Compound & Symmetry & System & Functional & Remark & Result & expt. \\
\hline
monoclinic Zr$_2$P$_2$O & C2/m, No. 12 & -1% biaxial strain in the (100) plane & DFT-LDA & doubtful: the result may owe much to the strain of another method's geometry & density of states within about 0.2 eV of the Fermi level 0.180 states/eV per atom & - \\
triclinic RbCdYBr$_3$Cl$_3$ & P1, No. 1 & - & r2SCAN meta-GGA & - & volume 35.2 Å³ per atom & - \\
trigonal Ge$_3$N$_4$ & P31c, No. 159 & - & r2SCAN meta-GGA & - & volume 12.4 Å³ per atom & - \\
trigonal WPtS$_3$Se & P3m1, No. 156 & - & rVV10 & - & elastic constant C33 43.20 GPa; elastic constant C44 18.16 GPa; Poisson's ratio (Hill average) 0.247 & - \\
rhombohedral YAl$_3$O$_6$ & R3, No. 146 & +1.5% uniaxial strain along [0001] & r2SCAN meta-GGA & - & calculated band gap 5.94 eV & - \\
tetragonal Sr$_2$CuInO$_3$S & P4/nmm, No. 129 & -0.8% biaxial strain in the (001) plane & r2SCAN meta-GGA & - & volume 16.1 Å³ per atom & - \\
tetragonal ZnZrNi$_2$ & P4/mmm, No. 123 & - & DFT-LDA & without LO-TO splitting & highest zone-center phonon frequency 221 cm⁻¹ & - \\
tetragonal K$_2$FeGeTe$_4$ & I$\bar{4}$2m, No. 121 & +1% uniaxial strain along [001], other dimensions held & M06-SX & doubtful: the cell isn't fully relaxed & net magnetic moment 0.50 μB per atom & - \\
rhombohedral Cd$_3$Hg$_2$Zn$_2$Te$_7$ & R3m, No. 160 & - & Stillinger-Weber (force field) & - & elastic constant C44 15.29 GPa; Poisson's ratio (Hill average) 0.324; longitudinal speed of sound in a polycrystal 3.292 km/s; transverse speed of sound in a polycrystal 1.680 km/s; elastic Debye temperature 176.2 K & - \\
cubic Cs$_2$KIrH$_6$ & Fm$\bar{3}$m, No. 225 & - & r2SCAN meta-GGA & without LO-TO splitting & highest zone-center phonon frequency 1992 cm⁻¹ & - \\
Ca5B3O9F & Cm & at 2 GPa & DD-RSH-CAM & - & calculated band gap 8.57 eV & - \\
cubic Ba$_2$LaAuO$_6$ & Fm$\bar{3}$m, No. 225 & - & r2SCAN meta-GGA & - & formation energy -2.26 eV per atom & - \\
cubic LiScAuGa & F$\bar{4}$3m, No. 216 & - & PET-OMat-S (machine-learned potential) & without LO-TO splitting & highest zone-center phonon frequency 347 cm⁻¹ & - \\
Li2Ga2Se3Te & C2 & +2% biaxial strain in the (010) plane & DFT (PBEsol) & without LO-TO splitting & highest zone-center phonon frequency 334 cm⁻¹ & - \\
BaCaLi2P2 & P-3m1 & - & DFT (PBEsol) & - & elastic Debye temperature 390.2 K & - \\
tetragonal AuNi$_2$In & I$\bar{4}$m2, No. 119 & - & PET-OMat-S (machine-learned potential) & - & lowest optical phonon at the zone centre (negative if imaginary) 108.2 cm⁻¹ & - \\
rhombohedral Rb$_4$NaH$_5$ & R$\bar{3}$m, No. 166 & - & DFT (PBEsol) & - & formation energy -0.16 eV per atom & - \\
AlRh2Ni & P4/mmm & - & HSE06 hybrid DFT & doubtful: a missing or small moment may come from starting with too little spin, or none & density of states within about 0.4 eV of the Fermi level 0.553 states/eV per atom; highest zone-centre vibration of the computed cell 354.5 cm⁻¹ & - \\
rhombohedral HgIn$_4$Sb$_4$S & R3m, No. 160 & +1% uniaxial strain along [1-100] & HSE12 & - & calculated band gap 0.37 eV & - \\
trigonal W$_2$CuCS$_2$ & P3m1, No. 156 & on the lattice of Nb2CuCS2 & TPSS & - & density of states within about 0.2 eV of the Fermi level 0.444 states/eV per atom & - \\
TiRuAl2 & F-43m & - & r2SCAN meta-GGA & - & calculated smallest direct gap 0.620 eV & - \\
Nb2SeS3 & P-3m1 & - & r2SCAN+rVV10 & - & calculated band gap 0.00 eV & - \\
orthorhombic NbNi$_2$ & Fmmm, No. 69 & - & SG4 & - & volume 12.8 Å³ per atom & - \\
tetragonal PdPtAgAl & I4/mmm, No. 139 & - & r2SCAN meta-GGA & - & lowest optical phonon at the zone centre (negative if imaginary) 84.21 cm⁻¹ & - \\
tetragonal Ti$_2$Rh$_2$AsP & P$\bar{4}$m2, No. 115 & on the lattice of Zr2Rh2AsP & DFT (PBEsol) & without LO-TO splitting & highest zone-center phonon frequency 264 cm⁻¹ & - \\
cubic VRh$_3$ & Pm$\bar{3}$m, No. 221 & +0.75% uniaxial strain along [111] & rev-vdW-DF2 & - & volume 13.6 Å³ per atom & unstrained VRh3 (Pm-3m): volume = 13.55 Å³/atom (diffraction) \\
trigonal GaAl$_3$As$_4$ & P3m1, No. 156 & - & PET-OMAD-S (machine-learned potential) & - & formation energy -0.40 eV per atom & - \\
triclinic Pt$_2$SnPdSe$_8$ & P$\bar{1}$, No. 2 & - & optPBE-vdW & - & volume 23.3 Å³ per atom & - \\
MoSi2-type Ti2Pd & I4/mmm & -4.5% biaxial strain in the (100) plane & r2SCAN+D3(BJ) & - & density of states within about 0.2 eV of the Fermi level 0.747 states/eV per atom; mean Fermi velocity 3.674 10⁵ m/s; energy relative to the unstrained cell 49.29 meV/atom; mean in-plane stress, positive in tension -10.09 GPa & - \\
rhombohedral NaMoCl$_6$ & R$\bar{3}$, No. 148 & +3% uniaxial strain along [0001] & DFT (PBEsol) & - & calculated band gap 0.00 eV & - \\
MgYIr2Ga2 & P-3m1 & -1% biaxial strain in the (0001) plane & SCAN+rVV10 & - & density of states within about 0.2 eV of the Fermi level 0.293 states/eV per atom; energy relative to the unstrained cell 3.209 meV/atom; mean in-plane stress, positive in tension -3.421 GPa & - \\
monoclinic IrSiTe & P2$_1$/c, No. 14 & - & DFT-LDA & - & calculated band gap 0.95 eV & - \\